- SnSiO3 (R-3, no. 148), electrons as charge carriers: r2SCAN+SOC 900 K Seebeck coefficient when doped to 1e+18 carriers per cubic centimeter -728 μV/K, 900 K Seebeck coefficient when doped to 1e+19 carriers per cubic centimeter -529 μV/K, 900 K Seebeck coefficient when doped to 1e+20 carriers per cubic centimeter -331 μV/K, 900 K Seebeck coefficient when doped to 1e+21 carriers per cubic centimeter -136 μV/K
- Ca3AlAs3 (Pnma, no. 62), at 300 kelvin: r2SCAN 3rd-order/2nd-order force ratio in percent for thermal displacements with classical statistics 19, four-phonon share of heat-carrying phonon scattering in per cent 7, tunnelling contribution as a percentage of thermal conductivity 10
- SnSb4Se7 (P-3m1, no. 164): r2SCAN+rVV10 (remark: may be too low, without LO-TO splitting) phonon cutoff frequency 207 cm⁻¹
- Li2SeO4 (R-3), at 600 K: r2SCAN 3rd-order/2nd-order force ratio in percent for thermal displacements with classical statistics 25, four-phonon share of heat-carrying phonon scattering in per cent 28, tunnelling contribution as a percentage of thermal conductivity 35
- WMo (Fd-3m, no. 227), at 600 kelvin: r2SCAN median MFP of heat-carrying phonons 37 nm, median group velocity vg of the heat carriers 2.8 km/s, median relaxation time of heat-carrying phonons 16 ps
- CAs2O5 (P1, no. 1): r2SCAN and r2SCAN+rVV10 (remark: signs depend on the cell's orientation) ionic Pockels coefficient r22 6.58 pm/V, ionic Pockels coefficient r11 -4.03 pm/V, ionic Pockels coefficient r62 -2.58 pm/V, ionic Pockels coefficient r42 -2.88 pm/V, ionic Pockels coefficient r23 -2.47 pm/V, ionic Pockels coefficient r43 2.63 pm/V
- CsO2 (C2/m, no. 12): r2SCAN (remark: has imaginary modes; without LO-TO splitting) highest-frequency Γ mode without LO–TO splitting 1211 cm⁻¹; vs lab value: CsO2 (I4/mmm): highest zone-centre phonon 1136 cm⁻¹ (single crystal, Raman)
- BaPdSb2 (Cmcm, no. 63): r2SCAN electrical resistivity at 300 K 36.0 μΩ·cm
- perovskite NaZnF3, at 300 kelvin: r2SCAN a-axis lattice thermal conductivity 2.2 W m-1 K-1, lattice thermal conductivity along the b axis 2.5 W m-1 K-1, c-axis lattice thermal conductivity 2.3 W m-1 K-1
- η-phase (Nb3Ni2Si), inner-shell 2p electrons of Ni atoms, reference: NiAl, in space group 221: r2SCAN binding energy with respect to EF 852.84 eV, XPS binding energy shift 0.04 eV, initial-state term of the binding energy shift ΔEB 0.31 eV, screening contribution to ΔEB -0.27 eV
- chalcopyrite BeGeN2: r2SCAN specific heat capacity at constant volume cV (T = 298 K) 0.527 kJ/(kg K)
- Mn4SnH2Si4B2O18 (P-1): r2SCAN+U and HSE06 total (electronic + ionic) dielectric constant 7.6